Calculated properties

Calculations on Ba2LaFe3O9 (P-3m1) with DFT (LDA) yield a unit-cell edge length a of 5.425 Å, a unit-cell edge length c of 6.612 Å, a ρ of 7.144 g cm⁻³, a mean nearest-neighbour distance of 2.067 Å, a distance from lanthanum to the closest atom in its first coordination shell of 2.616 Å and a distance from La to its farthest first-shell neighbor of 2.713 Å.
With DFT-PBEsol, we obtain for ordered CdSe₀.₅Te₀.₅ (R3m) (-1.2% biaxial strain in the (0001) plane) a unit-cell edge length a of 4.397 Å, a unit-cell edge length c of 22.03 Å, a ρ of 5.827 g cm⁻³, a mean nearest-neighbour distance of 2.671 Å, a distance from cadmium to the closest atom in its first coordination shell of 2.628 Å and a distance from Cd to its farthest first-shell neighbor of 2.805 Å.
Calculations on BaSr₂Cl₆ (P6̄) (-3% biaxial strain in the (0001) plane) with DFT-r2SCAN yield a unit-cell edge length a of 7.651 Å, a unit-cell edge length c of 4.596 Å, a ρ of 3.744 g cm⁻³, a mean nearest-neighbour distance of 2.979 Å, a distance from chlorine to the closest atom in its first coordination shell of 2.860 Å and a distance from Cl to its farthest first-shell neighbor of 3.659 Å.
As measured, unstrained CaGa2P2 (hexagonal, P63/mmc) has a = 3.824, c = 16.393 Å (single crystal, 200 K) and a density of 3.853 g/cm³ (single crystal, 200 K, X-ray density). With DFT-PBE, we obtain for CaGa₂P₂ (P6₃/mmc) (+2.4% biaxial strain in the (0001) plane) a unit-cell edge length a of 3.962 Å, a unit-cell edge length c of 16.33 Å, a ρ of 3.611 g cm⁻³, a mean nearest-neighbour distance of 2.577 Å, a distance from calcium to the closest atom in its first coordination shell of 2.953 Å and a distance from Ca to its farthest first-shell neighbor of 2.953 Å.
With DFT-PBEsol, we obtain for Mg2Zn5O7 (Cm) (+2.4% biaxial strain in the (001) plane) a unit-cell edge length a of 14.30 Å, a b lattice parameter of 3.316 Å, a unit-cell edge length c of 7.791 Å, a ρ of 4.753 g cm⁻³, a mean nearest-neighbour distance of 1.984 Å and a distance from oxygen to the closest atom in its first coordination shell of 1.976 Å.
Calculations on SnSb₂S₂Te₂ (R3m) (-2.4% biaxial strain in the (0001) plane) with rev-vdW-DF2 yield a unit-cell edge length a of 4.061 Å, a unit-cell edge length c of 40.30 Å, a ρ of 5.900 g cm⁻³, a mean nearest-neighbour distance of 2.847 Å, a distance from sulfur to the closest atom in its first coordination shell of 2.711 Å and a distance from S to its farthest first-shell neighbor of 3.141 Å.
With DFT-PBE, we obtain for Ta₂Nb₂CuAgAl₁₀ (I4/mmm) a unit-cell edge length a of 5.482 Å, a unit-cell edge length c of 17.29 Å, a ρ of 6.321 g cm⁻³, a mean nearest-neighbour distance of 2.729 Å, a distance from niobium to the closest atom in its first coordination shell of 2.741 Å and a distance from Nb to its farthest first-shell neighbor of 2.954 Å.
Experimentally, Na5NiSO2 (P4/mmm) has a = 4.582, c = 8.141 Å (diffraction). Calculations on Na₅NiSO₂ (P4/mmm) with DFT-PBEsol yield a unit-cell edge length a of 4.555 Å, a unit-cell edge length c of 7.993 Å, a ρ of 2.380 g cm⁻³, a mean nearest-neighbour distance of 2.187 Å, a distance from sulfur to the closest atom in its first coordination shell of 3.016 Å and a distance from S to its farthest first-shell neighbor of 3.221 Å.